Calculated properties

Task: estimate the GFN1-xTB (tight binding) result for ordered Sn₀.₅Ge₀.₅ in P6₃mc, hexagonal (-2.4% uniaxial strain along [0001]) (remark: without LO-TO splitting).
Answer: highest Γ-point phonon frequency 237 1/cm

Q: What does DFT (PBEsol) give for ordered VGe₀.₅Si₁.₅ in C2, monoclinic (remark: without LO-TO splitting)?
A: The highest Γ-point phonon frequency is 441 1/cm.

Task: estimate the MACE-MPA-0 (machine-learned potential) result for B2 iron monoaluminide (-2% uniaxial strain along [001]) (remark: without LO-TO splitting).
Answer: highest Γ-point phonon frequency 303 1/cm

Task: estimate the RPBE result for an ultrathin sheet of molybdenum disulfide (-2.4% biaxial strain in its plane) (remark: without LO-TO splitting).
Answer: highest Γ-point phonon frequency 461 1/cm

Q: What does SevenNet-0 (machine-learned potential) give for Al2 La1 O6 Sc1 in P3̄m1, trigonal (remark: without LO-TO splitting)?
A: The highest Γ-point phonon frequency is 829 1/cm.

Experimentally, unstrained C2 Cs2 Pt1 (P-3m1) has a highest zone-centre phonon of 1835 cm⁻¹ (powder, Raman).
Task: estimate the DFT (PBEsol) result for C2 Cs2 Pt1 in P3̄m1, trigonal (+1.5% uniaxial strain along [0001]) (remark: without LO-TO splitting).
Answer: highest Γ-point phonon frequency 1757 1/cm

Task: estimate the SevenNet-l3i5 (machine-learned potential) result for Co1 Ge2 Pt1 in Pmc2₁, orthorhombic (remark: without LO-TO splitting).
Answer: highest Γ-point phonon frequency 253 1/cm

Task: estimate the PET-MAD-S 1.6 (machine-learned potential) result for WMoO6 in P4mm (remark: without LO-TO splitting).
Answer: highest Γ-point phonon frequency 991 1/cm

Q: What does DFT (PBE) give for an ultrathin sheet of ordered InSe₀.₅S₀.₅ (remark: without LO-TO splitting)?
A: The highest Γ-point phonon frequency is 258 1/cm.

Q: What does DFT-LDA give for Pb3C2Ge in I-4m2 (remark: without LO-TO splitting)?
A: The highest Γ-point phonon frequency is 507 1/cm.

In the lab, SiO2 (P3221) shows a highest zone-centre phonon of 1157 cm⁻¹ (1.5 K, infrared reflectivity fit).
Task: estimate the PBE+D4 result for α-quartz silica in P3₂21, trigonal (remark: without LO-TO splitting).
Answer: highest Γ-point phonon frequency 1104 1/cm

Task: estimate the SevenNet-0 (machine-learned potential) result for Ba2BiNbO6 in Amm2 (remark: without LO-TO splitting).
Answer: highest Γ-point phonon frequency 739 1/cm